Crystal, Space group, Case, Theory, Volume [Å³/atom], experiment
Zr₂Co₂NiIr, "C2/m, #12", -, HISS, 14.2, -
CrNiP, "P6̄2m, #189", -, DFT (r2SCAN), 11.9, -
Ta₂Co₃Ru₃, "Fmmm, #69", -, SevenNet-0 (machine-learned potential), 13.6, -
In₂Pd₃Zn, "P4/mmm, #123", -, optB88-vdW, 16.8, -
Si₃C, "Imm2, #44", ε_biax = -3% in the (001) plane, CHGNet 0.3.0 (machine-learned potential), 14.1, -
BaCO₃, "R3m, #160", ε_biax = -1% in the (0001) plane, DFT (r2SCAN), 14.9, unstrained BaCO3 (Pnma): volume = 15.19 Å³/atom (diffraction)
Mg4CuGa, I422, -, HSE12, 19.3, -
Al2O3, Cmc21, +1% biaxial strain in the (001) plane, DFT-PBEsol, 13.5, unstrained Al2O3 (R-3c): volume = 8.50 Å³/atom (diffraction)
ZrTaSi2Te2, Imma, -, SCAN+rVV10, 21.6, -
VTiCN, "R3m, #160", under 7.5 GPa pressure, vdW-DF2, 9.6, -
Ti₃PtB₄, "Pmmm, #47", -, optPBE-vdW, 10.5, -
Hf₂PdAl₃, "R3̄m, #166", -, DFT (r2SCAN), 16.9, -
MnPb, "P2₁3, #198", -, HISS, 24.3, -
CdAlGaSe₃Te, "P1, #1", ε_biax = +3% in the (100) plane, DFT (r2SCAN), 28.9, -
NaCl-type ScSe, -, ε_biax = +0.75% in the (110) plane, SevenNet-l3i5 (machine-learned potential), 20.7, unstrained ScSe (Fm-3m): volume = 20.09 Å³/atom (diffraction)
MgCd4S2Te3, R3m, -, PBEsol+D3(BJ), 29.1, -
KY2F7, Cmmm, -, SevenNet-0+D3(BJ) (machine-learned potential), 17.4, -
YSc₂AlN₄, "R3̄m, #166", under 3 GPa pressure, DFT (LDA), 10.8, -
TiPd5P, P4/mmm, -, PET-OMat-S (machine-learned potential), 15.2, -
B1 CaO, -, +1.5% uniaxial deformation along [110], DFT-PBEsol, 13.7, "unstrained CaO (Fm-3m): volume = 13.97 Å³/atom (293 K, diffraction)"
RuAgCu₂, "Pmm2, #25", -, r²SCAN+SOC, 13.6, -
NaNCO, "R3m, #160", -, vdW-DF2, 14.2, volume = 13.93 Å³/atom (diffraction)
Fr2PbCl4, I4/mmm, -, rMS-RPBEl, 44.3, -
LaNi₃ZnAl, "P2/m, #10", -, r²SCAN+SOC, 15.5, -
CaPtGaAl₂, "I4mm, #107", -, PET-OMat-S (machine-learned potential), 19.6, -
MgCdZn2S4, R3m, -, DFT (LDA), 20.7, -
ScIr2In, P4/mmm, -, DFT-PBEsol, 16.2, -
Ti3NiCu8, P-3m1, -, DFT (r2SCAN), 12.6, -
WZnAl2, I-4m2, at 5 GPa, HISS, 14.0, -
Mg₃RhCd₂, "P4/mmm, #123", -, optPBE-vdW, 19.2, -
BaSrIn₄S₄Se₄, "C222, #21", under 4 GPa pressure, DFT-PBEsol, 25.3, -
Be₂ZnCdSe₄, "I4̄, #82", -, DFT (LDA), 20.0, -